Crystal	Space group	Functional	Result	experimental value
Ba$_{3}$Mg$_{2}$Cu$_{2}$As$_{4}$	P$\bar{3}$m1	PET-OMat-S+D3(BJ) (machine-learned potential)	C$_{44}$ 37.26 GPa; Poisson's ratio (Hill) 0.222; v$_{L}$ (polycrystal) 4.359 km s⁻¹; transverse elastic wave velocity in the polycrystal 2.606 km s⁻¹; elastic-constant Debye temperature T$_{D}$ 292.1 K	-
KBrCl$_{2}$	R$\bar{3}$m	HSE06	C$_{44}$ 5.74 GPa	-
RbBaAs	P6$_{3}$/mmc	PET-OMat-S (machine-learned potential)	C$_{44}$ 20.22 GPa; Poisson's ratio (Hill) 0.257; v$_{L}$ (polycrystal) 3.018 km s⁻¹; transverse elastic wave velocity in the polycrystal 1.726 km s⁻¹; elastic-constant Debye temperature T$_{D}$ 172.9 K	-
InAl$_{2}$P$_{3}$	I$\bar{4}$m2	PET-OMAD-S (machine-learned potential)	C$_{44}$ 46.66 GPa; Poisson's ratio (Hill) 0.296; theoretical Vickers hardness (H$_{v}$, empirical model) 5.458 GPa; v$_{L}$ (polycrystal) 6.152 km s⁻¹; transverse elastic wave velocity in the polycrystal 3.312 km s⁻¹; elastic-constant Debye temperature T$_{D}$ 393.0 K	-
Ga$_{2}$TeSe	R3m	MACE-MPA-0+D3(BJ) (machine-learned potential)	C$_{44}$ 12.85 GPa; Poisson's ratio (Hill) 0.259	-
PbOsF$_{6}$	R$\bar{3}$	MACE-MPA-0 (machine-learned potential)	C$_{44}$ 13.45 GPa; Poisson's ratio (Hill) 0.197; v$_{L}$ (polycrystal) 1.947 km s⁻¹; transverse elastic wave velocity in the polycrystal 1.196 km s⁻¹; elastic-constant Debye temperature T$_{D}$ 150.3 K	-
NiCu$_{2}$Al$_{3}$	P$\bar{3}$m1	PET-OMat-S (machine-learned potential)	C$_{44}$ 41.31 GPa; Poisson's ratio (Hill) 0.349; v$_{L}$ (polycrystal) 5.765 km s⁻¹; transverse elastic wave velocity in the polycrystal 2.774 km s⁻¹; elastic-constant Debye temperature T$_{D}$ 397.7 K	-
NbPtCuAl	F-43m	PBEsol	C$_{44}$ 73.36 GPa; Poisson's ratio (Hill) 0.418	-
BaLa	P$\bar{3}$m1	PET-OMat-S (machine-learned potential)	C$_{44}$ 4.82 GPa; Poisson's ratio (Hill) 0.315; v$_{L}$ (polycrystal) 2.198 km s⁻¹; transverse elastic wave velocity in the polycrystal 1.143 km s⁻¹; elastic-constant Debye temperature T$_{D}$ 105.0 K	-
calcium wolframate	I4$_{1}$/a	r2SCAN	C$_{44}$ 34.20 GPa; Poisson's ratio (Hill) 0.305; v$_{L}$ (polycrystal) 4.720 km s⁻¹; transverse elastic wave velocity in the polycrystal 2.501 km s⁻¹; elastic-constant Debye temperature T$_{D}$ 353.1 K	C44 = 35.2 GPa (1.5 K, ultrasound velocities), Poisson's ratio = 0.31 (tetragonal, 293 K, Hill average of measured adiabatic single-crystal elastic constants), longitudinal speed of sound = 4.553 km/s (tetragonal, 295 K, Hill average of single-crystal elastic constants), transverse speed of sound = 2.465 km/s (tetragonal, 295 K, Hill average of measured adiabatic single-crystal elastic constants), Debye temperature = 349.1 K (tetragonal, 293 K, from elastic constants, Hill average of measured adiabatic single-crystal elastic constants)
Mg$_{2}$GeSiAs$_{4}$	I$\bar{4}$2m	PBEsol	C$_{44}$ 25.61 GPa; Poisson's ratio (Hill) 0.342	-
scheelite-type strontium molybdate(VI)	I4$_{1}$/a	PET-OMAD-S (machine-learned potential)	C$_{44}$ 32.86 GPa; maximum phonon frequency at Γ (simulation cell) 871.8 cm⁻¹; Poisson's ratio (Hill) 0.298; v$_{L}$ (polycrystal) 4.854 km s⁻¹; transverse elastic wave velocity in the polycrystal 2.606 km s⁻¹; elastic-constant Debye temperature T$_{D}$ 356.4 K	C44 = 34.9 GPa (ultrasound velocities), Poisson's ratio = 0.301 (Hill average from single-crystal elastic constants, ultrasonic pulse), longitudinal speed of sound = 5.079 km/s (Hill average from single-crystal elastic constants, ultrasonic pulse), transverse speed of sound = 2.83 km/s (298 K, Hill average from single-crystal elastic constants, ultrasonic pulse), Debye temperature = 252 K (scheelite, from elastic constants)